Calculated properties

r2SCAN predicts that Li2S6SrY3 (C2/m, No. 12) has a density of 3.528 g/cm^3, a ⟨dNN⟩ of 2.745 angstrom, a unit-cell parameter a of 6.812 angstrom, a lattice constant b of 11.80 angstrom, a unit cell dimension c of 6.947 angstrom and a conventional unit cell angle β of 109.1 °.

r2SCAN predicts that Al4Co2IrNi (Pmm2, No. 25) has a density of states within about 0.2 eV of the Fermi energy of 0.281 states/eV per atom, a spin polarization ratio near the Fermi energy of 37.96 % and a maximum local spin moment of 0.927 μB.

HSE06 gives Cd5S3Te2 (Imm2) a ΔHf of -0.65 eV atom⁻¹.

PBEsol predicts that BaTa4O6 (P4/mmm) has a density of states within about 0.4 eV of the Fermi energy of 0.208 states/eV per atom, a G_VRH of 132.3 GPa, a Young's modulus (Voigt–Reuss–Hill average) of 330.9 GPa, a C11 of 504.7 GPa, a C12 of 105.2 GPa and a C13 of 114.1 GPa.

vdW-DF-cx gives Ba2HfOS3 (Immm, No. 71) (+1% biaxial strain in the (001) plane) an average volume per atom of 24.2 Å^3/atom.

PBEsol predicts that BeCdO4Sn (I-4, No. 82) has an incompressibility of 88 GPa.

PBEsol predicts that BiCs4Cu4Sb3Tl4 (R3m, No. 160) has an average volume per atom of 32.4 Å^3/atom.

SevenNet-0 (machine-learned potential) predicts that Ag7Au (C2/m, No. 12) has a ΔHf of -0.02 eV atom⁻¹.

optB88-vdW gives Rb2CaMgSb2 (P-4m2) a conduction-band effective mass of 0.15 m₀.

r2SCAN predicts that BrI2NbO (C2/m, No. 12) (remark: doubtful: it includes the strain energy of another functional's geometry) has a ΔHf of -1.48 eV atom⁻¹.

r2SCAN+rVV10 gives ReS4Sn (P2/m, No. 10) (on the lattice of SnReSe4) a ⟨dNN⟩ of 2.488 angstrom and an avg. NN distance at the S site (3 neighbors) of 2.554 angstrom.

PBEsol gives CoPt2Cu2 (P-3m1) (+2.4% uniaxial strain along [0001]) a unit-cell parameter a of 2.650 angstrom, a unit cell dimension c of 10.77 angstrom, a density of 14.61 g/cm^3, a ⟨dNN⟩ of 2.595 angstrom, a shortest center-to-vertex distance in the Pt coordination polyhedron of 2.633 angstrom and a longest Pt–X distance (X = first-shell neighbor) of 2.705 angstrom.

r2SCAN predicts that Mo3Rh (Pm-3n, No. 223) (+1.5% biaxial strain in the (110) plane) has a density of 10.47 g/cm^3, a ⟨dNN⟩ of 2.556 angstrom, a shortest center-to-vertex distance in the Rh coordination polyhedron of 2.752 angstrom, a longest Rh–X distance (X = first-shell neighbor) of 2.805 angstrom and a strain along the (110) plane normal of -1.450 %.

HSE06 gives ZrMoWN3 (Imm2) (on the lattice of ZrMoCrN3) a density of states within about 0.2 eV of the Fermi energy of 0.352 states/eV per atom.

SevenNet-l3i5 (machine-learned potential) predicts that Ge4Ir3Nd2Rh (P-4m2, No. 115) (at 5 GPa) has an average volume per atom of 18.1 Å^3/atom.

HISS predicts that C14H18Ag2Cl4N2 (C2/m) (+1.5% biaxial strain in the (001) plane) (remark: doubtful) has a conduction-band effective mass of 1.38 m₀.

HSE06 gives AgCuIn2Ni2 (P-6m2, No. 187) a computed band gap of 0.00 eV.

r2SCAN predicts that Au2LaPt (C2/c, No. 15) (+0.8% uniaxial strain along [100]) has a longest Pt–X distance (X = first-shell neighbor) of 3.142 angstrom and an average transverse strain of -0.307 %.

LDA gives Fe2As2N3Br3 (P1) a magnetic moment per atom of 0.00 μ_B/atom.

PET-OMAD-S (machine-learned potential) gives Ba2BiBr (R-3m, No. 166) (remark: without LO-TO splitting) a highest optical phonon frequency at Γ of 101 1/cm.

AM05 predicts that wurtzite SZn has a hole conductivity effective mass (directional harmonic mean) of 0.455 m₀. Measurements on it find a hole mass of 0.49 m_e (in the basal plane, top).

r2SCAN predicts that Pb7S5Se2 (C2/m, No. 12) (+1.5% biaxial strain in the (001) plane) has an average volume per atom of 27.9 Å^3/atom.

HSEsol gives In4Al2PAs5 (P3m1) a computed direct gap Eg,dir of 1.023 eV.

PBEsol predicts that ZnSn2Se3 (Immm) has a ΔHf of -0.40 eV atom⁻¹.